{"formula": "NbVC2", "sg": "Pmmn", "case": "SL with (m, n) = (2, 2)", "xc": "HSE06", "volume [Å³/atom]": 9.9}
{"formula": "LaCN2Cl", "sg": "P21/m", "xc": "PBEsol", "volume [Å³/atom]": 15.5, "experimental value": "volume 15.92 Å³/atom (diffraction)"}
{"formula": "MoRuCo", "sg": "P63/mmc", "xc": "r2SCAN-L", "remark": "doubtful: the average over energy may be far from the value at the Fermi level itself, and can even change the other way", "density of states within about 0.4 eV of the Fermi level [states/eV per atom]": 0.776}
{"formula": "Y3CdN", "sg": "P4/mmm", "xc": "TPSS", "density of states within about 0.4 eV of the Fermi level [states/eV per atom]": 0.983}
{"formula": "TiTaCo", "sg": "Fmmm", "xc": "MACE-MPA-0 (machine-learned potential)", "elastic Debye temperature [K]": 288.6}
{"formula": "MgP2", "sg": "I4122", "xc": "SG4", "elastic constant C33 [GPa]": 102.8, "elastic constant C44 [GPa]": 27.02, "highest zone-centre vibration of the computed cell [cm⁻¹]": 430.8, "Poisson's ratio (Hill average)": 0.330}
{"formula": "Ca2Pd4SnGeSi2", "sg": "P4mm", "case": "2 + 2 superlattice", "xc": "r²SCAN", "formation energy [eV/atom]": -0.75}
{"formula": "Ba2CPNI2", "sg": "Cm", "xc": "TASK", "remark": "doubtful", "mean electron effective mass [m_e]": 2.08}
{"formula": "Ba2Sr2Hg3Ga", "sg": "Pmm2", "case": "SL with (m, n) = (1, 1)", "xc": "r²SCAN", "density of states within about 0.4 eV of the Fermi level [states/eV per atom]": 0.802}
{"formula": "beta-W-type Nb3In", "xc": "LAK", "volume [Å³/atom]": 19.9, "experimental value": "volume 18.64 Å³/atom (diffraction)"}
{"formula": "Ru2Co2Cu2AlGa", "sg": "P4mm", "case": "2 + 2 superlattice", "xc": "PBEsol", "net magnetic moment [μB/atom]": 0.41}
{"formula": "MoWN2", "sg": "P-6m2", "case": "4 + 4 superlattice", "xc": "r²SCAN", "volume [Å³/atom]": 10.2}
{"formula": "Sr2FeRuO6", "sg": "Fm-3m", "xc": "PET-OMat-S (machine-learned potential)", "volume [Å³/atom]": 12.4}
{"formula": "Hf3Zr3FeSe2", "sg": "P-62m", "case": "SL with (m, n) = (1, 1)", "xc": "HSE12", "density of states within about 0.4 eV of the Fermi level [states/eV per atom]": 0.341}
{"formula": "Au2MnRhS4", "sg": "P2/c", "case": "SL with (m, n) = (2, 2)", "xc": "r²SCAN", "density of states within about 0.4 eV of the Fermi level [states/eV per atom]": 0.304, "spin polarisation near the Fermi level [%]": 41.35, "largest spin moment on one atom [μB]": 3.448}
{"formula": "ZrNbC", "sg": "P3m1", "case": "SL with (m, n) = (3, 3)", "xc": "PET-OMat-S (machine-learned potential)", "formation energy [eV/atom]": -0.54}
{"formula": "Sr2Au", "sg": "Fm-3m", "xc": "WC", "volume [Å³/atom]": 34.9}
{"formula": "A15 Nb3Te", "xc": "HSEsol", "density of states within about 0.4 eV of the Fermi level [states/eV per atom]": 0.397}
{"formula": "Mg2LiY", "sg": "P4/mmm", "case": "SL with (m, n) = (3, 3)", "xc": "HSE06", "formation energy [eV/atom]": -0.08}
{"formula": "TiRhCu", "sg": "Cmcm", "xc": "PBEsol", "density of states within about 0.4 eV of the Fermi level [states/eV per atom]": 0.532}
{"formula": "Ni2Pd2GeSi", "sg": "P4mm", "case": "SL with (m, n) = (1, 1)", "xc": "WC", "density of states within about 0.4 eV of the Fermi level [states/eV per atom]": 0.475}
{"formula": "MnFeIr4Co2", "sg": "Pmmm", "case": "SL with (m, n) = (2, 2)", "xc": "HSE06", "remark": "not the ground state", "computed band gap [eV]": 0.00}
{"formula": "CsRbMgCdSb2", "sg": "Pm", "case": "2 + 2 superlattice", "xc": "PBEsol", "bulk modulus [GPa]": 20}
{"formula": "NbCd3", "sg": "Pm-3m", "xc": "PET-OMat-S (machine-learned potential)", "volume [Å³/atom]": 20.1, "experimental value": "volume 18.72 Å³/atom (diffraction)"}